Computed values

[DFT (r2SCAN)] tetragonal In2CuAsTe2 (I-4m2): cell length a = 4.383 Å, lattice constant c = 18.57 Å, D_calc = 5.803 g/cc, mean nearest-neighbour distance = 2.620 Å
[DFT (r2SCAN)] TiCoPtGa (I-4m2): cell length a = 3.880 Å, lattice constant c = 7.193 Å, D_calc = 11.39 g/cc, mean nearest-neighbour distance = 2.645 Å, shortest Ga–X distance (X in the first shell) = 2.645 Å, d_max from Ga to its first coordination shell = 2.744 Å
[DFT (r2SCAN)] orthorhombic AlSc2YN4 (Cmmm), (010)-plane biaxial strain: +2.4%: cell length a = 6.495 Å, unit-cell edge length b = 8.887 Å, lattice constant c = 3.260 Å, D_calc = 4.622 g/cc, mean nearest-neighbour distance = 2.192 Å, shortest Sc–X distance (X in the first shell) = 2.225 Å
[DFT (r2SCAN)] tetragonal Cu2NiFe (P4mm): cell length a = 2.524 Å, lattice constant c = 7.128 Å, D_calc = 8.839 g/cc, mean nearest-neighbour distance = 2.495 Å
[DFT (r2SCAN)] InGa3AlSb5 (R3m): cell length a = 4.404 Å, lattice constant c = 53.98 Å, D_calc = 5.274 g/cc, mean nearest-neighbour distance = 2.674 Å
[DFT (r2SCAN)] rhombohedral Al2Ga5P3Sb4 (R3m), (0001)-plane biaxial strain: -3%: cell length a = 4.018 Å, lattice constant c = 72.07 Å, D_calc = 4.858 g/cc, mean nearest-neighbour distance = 2.453 Å, shortest Ga–X distance (X in the first shell) = 2.360 Å, d_max from Ga to its first coordination shell = 2.648 Å
[hybrid DFT (HSE06)] monoclinic ordered Sn0.1Si0.3Ge0.6 (Cm), under an applied pressure of 2 GPa: cell length a = 20.73 Å, unit-cell edge length b = 3.991 Å, lattice constant c = 5.650 Å, D_calc = 4.714 g/cc, mean nearest-neighbour distance = 2.401 Å, shortest Si–X distance (X in the first shell) = 2.379 Å
[DFT-PBEsol] orthorhombic V2Nb3 (Fmmm): cell length a = 4.442 Å, unit-cell edge length b = 4.450 Å, lattice constant c = 15.91 Å, D_calc = 8.038 g/cc, mean nearest-neighbour distance = 2.703 Å, average nearest-neighbor distance around Nb (CN = 8) = 2.749 Å
[DFT (r2SCAN)] hexagonal YNaO2 (P6_3/mmc): cell length a = 3.391 Å, lattice constant c = 11.26 Å, D_calc = 4.263 g/cc, mean nearest-neighbour distance = 2.351 Å
[DFT (r2SCAN)] YCo2SiP (I4mm): cell length a = 3.879 Å, lattice constant c = 9.384 Å, D_calc = 6.251 g/cc, mean nearest-neighbour distance = 2.387 Å
[DFT (r2SCAN)] orthorhombic In4Ga2N3As3 (Pmm2) (remark: doubtful: a label or description may not fit the structure that was computed): cell length a = 3.802 Å, unit-cell edge length b = 3.864 Å
[r2SCAN+D3(BJ)] SiS2 (P21/c): cell length a = 6.193 Å, unit-cell edge length b = 7.799 Å, lattice constant c = 5.840 Å, D_calc = 2.237 g/cc, mean nearest-neighbour distance = 2.128 Å, lattice angle β of the conventional cell = 104.0 degrees [expt.: SiS2 (Ibam): density 2020 kg/m³ (298 K)]
[hybrid DFT (HSE06)] rhombohedral InLuSe2 (R3m): cell length a = 4.052 Å, lattice constant c = 23.57 Å, D_calc = 6.656 g/cc, mean nearest-neighbour distance = 2.936 Å, shortest In–X distance (X in the first shell) = 3.271 Å, d_max from In to its first coordination shell = 3.353 Å
[DFT (r2SCAN)] rhombohedral ordered In0.5Al0.5P0.5Sb0.5 (R3m), (0001)-plane biaxial strain: -3.6%: cell length a = 4.076 Å, lattice constant c = 21.60 Å, D_calc = 4.722 g/cc, mean nearest-neighbour distance = 2.524 Å, shortest Al–X distance (X in the first shell) = 2.449 Å, d_max from Al to its first coordination shell = 2.649 Å
[DFT (r2SCAN)] LiO (P-6m2): cell length a = 3.096 Å, lattice constant c = 3.940 Å, D_calc = 2.330 g/cc, mean nearest-neighbour distance = 1.787 Å, average nearest-neighbor distance around Li (CN = 6) = 2.050 Å [expt.: LiO (hexagonal, P63/mmc): density 2.31 g/cm³ (298 K)]
[DFT (r2SCAN)] rhombohedral Hg3Mg4S6Se (R3m), under an applied pressure of 1 GPa: cell length a = 4.089 Å, lattice constant c = 70.03 Å, D_calc = 4.768 g/cc, mean nearest-neighbour distance = 2.475 Å, average of the 4 shortest interatomic distances from the Mg site = 2.460 Å
[DFT (r2SCAN)] epsilon-Ti2N (P4_2/mnm), ε_[110] = -0.75%, uniaxial: cell length a = 4.920 Å, lattice constant c = 3.027 Å, D_calc = 4.974 g/cc, mean nearest-neighbour distance = 2.064 Å, shortest Ti–X distance (X in the first shell) = 2.057 Å, d_max from Ti to its first coordination shell = 2.076 Å [expt.: unstrained Ti2N (P42/mnm): density 4.91 g/cm³ (X-ray density); unstrained Ti2N (ε, tetragonal, P42/mnm): a = 4.94, c = 3.03 Å]
[r2SCAN+D3(BJ)] rhombohedral ordered GaSe0.5S0.5 (R3m), (0001)-plane biaxial strain: +1%: cell length a = 3.702 Å, lattice constant c = 23.47 Å, D_calc = 4.479 g/cc, mean nearest-neighbour distance = 2.401 Å, shortest Se–X distance (X in the first shell) = 2.440 Å, d_max from Se to its first coordination shell = 2.440 Å
[DFT (r2SCAN)] orthorhombic B3N2P (Imm2), (100)-plane biaxial strain: -1%: cell length a = 2.796 Å, unit-cell edge length b = 8.338 Å, lattice constant c = 3.908 Å, D_calc = 3.333 g/cc, mean nearest-neighbour distance = 1.630 Å, shortest B–X distance (X in the first shell) = 1.581 Å
[DFT (r2SCAN)] cubic Sc3LaS4 (Pm-3m): cell length a = 5.443 Å, D_calc = 4.139 g/cc, mean nearest-neighbour distance = 2.722 Å, shortest S–X distance (X in the first shell) = 2.722 Å, d_max from S to its first coordination shell = 2.722 Å
[DFT (r2SCAN)] orthorhombic ordered InP0.2Sb0.8 (Imm2): cell length a = 4.550 Å, unit-cell edge length b = 22.75 Å, lattice constant c = 6.401 Å, D_calc = 5.474 g/cc, mean nearest-neighbour distance = 2.730 Å
[hybrid DFT (HSE06)] AgAlSe2 (P3m1): cell length a = 3.722 Å, lattice constant c = 7.146 Å, D_calc = 5.670 g/cc, mean nearest-neighbour distance = 2.550 Å, shortest Al–X distance (X in the first shell) = 2.517 Å, d_max from Al to its first coordination shell = 2.612 Å [expt.: AgAlSe2 (chalcopyrite, I-42d): density 5.07 g/cm³ (X-ray)]
[r2SCAN+rVV10] rhombohedral WTe2 (R3m), (0001)-plane biaxial strain: +1.5%: cell length a = 3.602 Å, lattice constant c = 21.28 Å, D_calc = 9.149 g/cc, mean nearest-neighbour distance = 2.736 Å, shortest W–X distance (X in the first shell) = 2.736 Å, d_max from W to its first coordination shell = 2.737 Å [expt.: unstrained WTe2 (Pmn21): density 9.43 g/cm³]
[DFT (r2SCAN)] cubic AlAuHf (F-43m): cell length a = 6.237 Å, D_calc = 11.02 g/cc, mean nearest-neighbour distance = 2.701 Å
[r2SCAN+D3(BJ)] monoclinic BiPTe2I2 (Pm): cell length a = 6.910 Å, unit-cell edge length b = 4.130 Å, lattice constant c = 7.418 Å, D_calc = 5.879 g/cc, mean nearest-neighbour distance = 2.856 Å, average nearest-neighbor distance around I (CN = 3) = 3.212 Å
[hybrid DFT (HSE06)] trigonal PbAlO3 (P-31m), ε_[11-20] = +0.5%, uniaxial: cell length a = 5.042 Å, lattice constant c = 6.671 Å, D_calc = 6.360 g/cc, mean nearest-neighbour distance = 1.931 Å, shortest Pb–X distance (X in the first shell) = 2.066 Å, d_max from Pb to its first coordination shell = 2.067 Å
[DFT (r2SCAN)] hcp Au (P63/mmc): cell length a = 2.888 Å, lattice constant c = 4.871 Å, D_calc = 18.59 g/cc, mean nearest-neighbour distance = 2.888 Å, average nearest-neighbor distance around Au (CN = 12) = 2.920 Å [expt.: a = 2.9, c = 4.88 Å (diffraction); Au (fc cubic, Fm-3m): density 19.3 g/cm³ (293 K)]
[DFT-PBEsol] triclinic TlHGeF6 (P1) (remark: doubtful): cell length a = 4.679 Å, unit-cell edge length b = 5.696 Å, lattice constant c = 5.723 Å
[DFT (r2SCAN)] orthorhombic In6Cu2YLa (Amm2): cell length a = 6.299 Å, unit-cell edge length b = 6.296 Å, lattice constant c = 11.73 Å, D_calc = 7.452 g/cc, mean nearest-neighbour distance = 2.717 Å
[DFT (r2SCAN)] tetragonal Bi2Mn2Sr (I4/mmm), under an applied pressure of 0.5 GPa: cell length a = 4.391 Å, lattice constant c = 14.54 Å, D_calc = 7.290 g/cc, mean nearest-neighbour distance = 2.983 Å, average of the 8 shortest interatomic distances from the Sr site = 3.619 Å
[DFT (r2SCAN)] monoclinic ordered Ag2Si0.5Ge0.5Te3 (Cm): cell length a = 7.778 Å, unit-cell edge length b = 13.16 Å, lattice constant c = 7.768 Å, D_calc = 5.798 g/cc, mean nearest-neighbour distance = 2.624 Å, lattice angle β of the conventional cell = 110.7 degrees
[DFT (r2SCAN)] orthorhombic Pt2YCa (Amm2): cell length a = 4.318 Å, unit-cell edge length b = 3.887 Å, lattice constant c = 10.67 Å, D_calc = 9.627 g/cc, mean nearest-neighbour distance = 2.867 Å